DFT results

Crystal, Symmetry, Case, Theory, Remark, Result, experiment
barium zinc oxide, P3121, -2.4% biaxial strain in the (10-10) plane, rigid-ion Morse (force field), -, mean atomic volume 16.7 Å3/atom, unstrained BaZnO2 (P3121): volume 16.84 Å³/atom (diffraction)
InScY2Na4S8, C2/m, +2% biaxial strain in the (100) plane, PET-OMat-S+D3(BJ) (machine-learned potential), -, elastic strain energy 5.824 meV/atom; average in-plane stress (σ_xx + σ_yy)/2 (tensile > 0) 2.111 GPa, -
AlIn3N2Sb2, Cm, -, DFT (r2SCAN), -, electronic density of states near the Fermi level (within about 0.2 eV) 0.338 states/eV per atom, -
KHSe, Cc, -, DFT-PBEsol, doubtful, direction-averaged hole mass m_h (harmonic mean) 2.508 m_0, -
ThBi, R-3m, +2% uniaxial strain along [0001], HSEsol, -, electronic density of states near the Fermi level (within about 0.2 eV) 0.739 states/eV per atom; average Fermi velocity 7.589 10⁵ m/s, -
Ni5InP (nickel indium phosphide), P4/mmm, -, LDA (VWN), -, electronic density of states near the Fermi level (within about 0.2 eV) 0.242 states/eV per atom, -
NiAs-type aluminium arsenide, P63/mmc, +2% biaxial strain in the (0001) plane, mBEEF, -, electronic density of states near the Fermi level (within about 0.2 eV) 0.120 states/eV per atom; elastic strain energy 8.912 meV/atom; average in-plane stress (σ_xx + σ_yy)/2 (tensile > 0) 4.018 GPa, -
C26H12F2N2O4, P21/c, at 0.5 GPa, r2SCAN+D3(BJ)-ATM, -, mean atomic volume 9.8 Å3/atom, "C26H12F2N2O4 (P21/c) at ambient pressure: volume 10.64 Å³/atom (295 K, diffraction)"
carbon disulphide, Cmce, at 2 GPa, HSE06+D3, -, electron effective mass 0.76 m_0, -
C8H5NiS5, P21, at 1.5 GPa, r2SCAN+D3(BJ), -, net magnetic moment μ 0.05 μB/atom, -
Mn2Co4AlGe (manganese cobalt aluminum germanide), P4/mmm, +1.5% uniaxial strain along [001], DFT-PBEsol, -, net magnetic moment μ 1.13 μB/atom, -
intermetallic PtPd2Tl, P4/mmm, -, RPA@r2SCAN, -, ΔH_f -0.20 eV/atom, -